Computed values

formula & space group & case & method & remark & result & lab value \\
\hline
Mg$_{2}$CdO$_{3}$ (magnesium cadmium oxide) & P$\bar{3}$m1 & - & harmonic phonons in HSE06 (as a correction to r²SCAN's) & - & mean phonon frequency by HSE06 328.7 cm⁻¹; zero-point energy by HSE06 61.1 meV per atom; lowest phonon among the waves that double the cell (negative if imaginary) by HSE06 68 cm⁻¹; highest phonon by HSE06 651 cm⁻¹ & - \\
Sc$_{2}$CuSi$_{2}$ (scandium copper silicide) & C2/m & - & DFT-r2SCAN & - & volume 16.5 Å³ per atom & - \\
CaCu$_{2}$O$_{4}$ (calcium copper oxide) & I4$_{1}$/a & - & Boltzmann equation in r²SCAN & - & share of the lattice thermal conductivity that is tunnelling between modes at 300 K by the Boltzmann equation in r2SCAN 1.96 %; ratio of the best direction's lattice thermal conductivity to the worst's at 300 K by the Boltzmann equation in r2SCAN 1.33; lattice thermal conductivity in r2SCAN at 300 K in the worst direction 15.0 W/(m K); mean width of the phonons, as a share of their frequency, at 300 K by the Boltzmann equation in r2SCAN 0.96 %; mean lattice thermal conductivity at 300 K by the Boltzmann equation in r2SCAN 16.67 W/(m K) & - \\
thallium phosphide & F$\bar{4}$3m & temperature: 300, mass of: P, mass: 204.4 & Boltzmann equation in r²SCAN, with P's mass set to 204.4 & without scattering by electrons; metallic, and in good metals electrons carry most of the heat; the lattice part leaves out scattering by electrons, so may be too high & lattice thermal conductivity along b at 300 K by the Boltzmann equation in r2SCAN, with one element's mass changed 9.48 W/(m K); lattice thermal conductivity along c at 300 K by the Boltzmann equation in r2SCAN, with one element's mass changed 9.48 W/(m K) & - \\
Au$_{2}$MnGeS$_{4}$ & I$\bar{4}$ & - & DFT-HSE06 & - & theoretical band gap 1.20 eV & - \\
Lu-Co-Al compound Lu$_{2}$Co$_{3}$Al & R$\bar{3}$m & non-spin-polarized & DFT-r2SCAN & - & density 10.28 g/cm³; cohesive energy 4.62 eV/atom; states at Fermi level 0.856 per eV per atom & - \\
gadolinium oxyorthosilicate & P2$_{1}$/c & - & DFT-r2SCAN & - & theoretical band gap 4.76 eV & band gap = 5.95 eV \\
Au$_{4}$Mo$_{5}$O$_{17}$ (gold molybdenum oxide) & P$\bar{1}$ & non-spin-polarized & DFT-HSE06 & - & theoretical least direct gap 2.33 eV; density 5.95 g/cm³ & - \\
BaHfSi3O9 & P-6c2 & (10-12) surface & DFT-r2SCAN & - & surface energy 1.42 J/m² & - \\
(11$\bar{2}$1) ordered CdTe$_{0.8}$S$_{0.2}$ surface & P3m1 & - & r²SCAN+rVV10 & - & surface energy 0.37 J/m² & - \\
InGeO$_{3}$ & P$\bar{3}$1m & - & DFT-r2SCAN & - & lattice thermal conductivity along a at 300 K by the Boltzmann equation in r2SCAN 22.57 W/(m K); lattice thermal conductivity along b at 300 K by the Boltzmann equation in r2SCAN 22.57 W/(m K); lattice thermal conductivity along c at 300 K by the Boltzmann equation in r2SCAN 16.73 W/(m K); free path beyond which half of the heat is carried at 300 K by the Boltzmann equation in r2SCAN 218.3 nm; mean lattice thermal conductivity with one isotope of each element at 300 K by the Boltzmann equation in r2SCAN 20.82 W/(m K); share of the heat-carrying phonons' scattering that is by four-phonon collisions at 300 K by the Boltzmann equation in r2SCAN 5.3 % & - \\
Sc$_{2}$ZnS (scandium zinc sulfide) & R$\bar{3}$m & spin-orbit: if heavy & anisotropic Eliashberg theory in r²SCAN & - & superconducting temperature by anisotropic Eliashberg theory in r2SCAN, with any correction for spin-orbit coupling 0.5 K & - \\
Fe$_{6}$Si$_{2}$B & P$\bar{6}$2m & gap: HSE06 & Meep, on r²SCAN & - & mask's difference in best focus between two pitches 5.2 nm; contrast of the mask's dense lines 96.3 % & - \\
Gd$_{2}$ZrO$_{5}$ (gadolinium zirconium oxide) & Pnma & - & DFT-r2SCAN & - & energy of formation -3.70 eV per atom & - \\
DyIr2Si2 & P4/nmm & - & anisotropic Eliashberg theory in r²SCAN & - & superconducting temperature by anisotropic Eliashberg theory in r2SCAN 2.1 K & - \\
(100) olivine-type SnMg$_{2}$Se$_{4}$ surface & - & - & DFT-r2SCAN & - & ionization potential 6.49 eV & - \\
CrMgSi$_{4}$O$_{10}$ & P4/ncc & - & r²SCAN+U & - & density 3.00 g/cm³; energy above competing phases 55 meV/atom & - \\
CrCuTeO$_{6}$ & Pnn2 & - & r²SCAN+U & - & shear modulus 107 GPa; Young's modulus 272 GPa & - \\
Ca$_{5}$Cu$_{2}$N$_{4}$ (calcium copper nitride) & P4/ncc & - & DFT-HSE06 & - & theoretical band gap 1.20 eV & - \\
CuZrSiAs & P4/nmm & - & DFT-r2SCAN & - & bulk modulus 133 GPa & - \\
MgSn$_{2}$O$_{3}$ (magnesium tin oxide) & Pnma & (102) facet & DFT-r2SCAN & - & surface energy 0.50 J/m² & - \\
(111) ordered AgIn$_{0.5}$Ga$_{0.5}$O$_{2}$ surface & C2/m & - & DFT-r2SCAN & - & ionization potential 5.40 eV & - \\
ordered Mg$_{0.25}$Cd$_{0.75}$S & P$\bar{4}$3m & - & r²SCAN+rVV10, at 300 K with vibrations & - & volume at 300 K with vibrations by r2SCAN 24.51 Å³ per atom & - \\
(101) zircon-type scandium vanadate surface & - & - & DFT-r2SCAN & - & surface energy 0.83 J/m² & - \\